DFT results

Formula & Symmetry & Case & experiment & Method & Remark & Result \\
\hline
FeCoPtNi & P2/m & (100) biaxial strain, ε_∥ = +2%, ε_⊥ = 0 & - & PBEsol & doubtful & ΔE vs. the undeformed cell 15.22 meV atom⁻¹ \\
AuAgNi₂In & R3m & - & - & MACE-MPA-0 (machine-learned potential) & - & average volume per atom 16.3 Å³/atom \\
Ag₃AsO₄ & P4̄3n & P = 8 GPa & Ag3AsO4 (P-43n) at ambient pressure: volume 14.31 Å³/atom (diffraction) & PBEsol & - & average volume per atom 13.2 Å³/atom \\
Rb₃N & Pm3̄m & - & - & LDA & - & single-crystal elastic constant C44 3.21 GPa; ν_VRH 0.388; isotropic aggregate V_P 2.429 km s⁻¹; transverse sound velocity v_t of the polycrystalline aggregate 1.039 km s⁻¹; elastic-constant Debye temperature T_D 97.63 K \\
zinc-blende Si₀.₅Ge₀.₅ & - & +2% uniaxial strain parallel to [001] & - & PBE0 & - & calculated lowest direct bandgap 3.164 eV \\
KHCl₂ & I4/mcm & - & - & r2SCAN+rVV10 & - & ρ 2.046 g/cm³; average nearest-neighbor distance 1.967 angstrom; a-axis lattice constant 6.860 angstrom; cell length c 7.658 angstrom; closest interatomic contact involving potassium 3.211 angstrom \\
Fe₅Co₂Ni & R3m & +1.2% (0001) biaxial strain & - & PBEsol+DMFT & - & long-time d-shell moment in the paramagnet (maximum over sites) 2.251 Bohr magnetons; instantaneous d-shell moment (maximum over sites) 2.592 Bohr magnetons \\
LaAuSeSO₈ & P3m1 & - & - & G0W0+BSE & doubtful & binding energy of the first direct exciton 1.568 eV \\
Li₂MgCl₄ & Cmmm & - & - & ωB97X & - & calculated energy gap 12.24 eV \\
Cs₂TiWN₄ & I4̄ & - & - & MACE-MPA-0 (machine-learned potential) & - & single-crystal elastic constant C44 26.50 GPa; ν_VRH 0.347; isotropic aggregate V_P 4.052 km s⁻¹; transverse sound velocity v_t of the polycrystalline aggregate 1.960 km s⁻¹; elastic-constant Debye temperature T_D 240.3 K \\
low cristobalite (SiO₂) & - & - & shear modulus 39.1 GPa (single crystal, Brillouin scattering), Young's modulus 65.17 GPa (α-cristobalite, 298 K, isotropic aggregate average from single-crystal elastic constants), C11 59.4 GPa (Brillouin scattering), C12 3.8 GPa (Brillouin scattering), C13 -4.4 GPa (single crystal, Brillouin scattering) & PBEsol & - & Hill shear modulus 39.53 GPa; VRH Young's modulus 59.59 GPa; single-crystal elastic constant C11 51.94 GPa; single-crystal elastic constant C12 3.45 GPa; single-crystal elastic constant C13 -8.13 GPa \\
AlOCl & - & atomically thin sheet & - & BLYP & - & ionisation energy 7.63 eV \\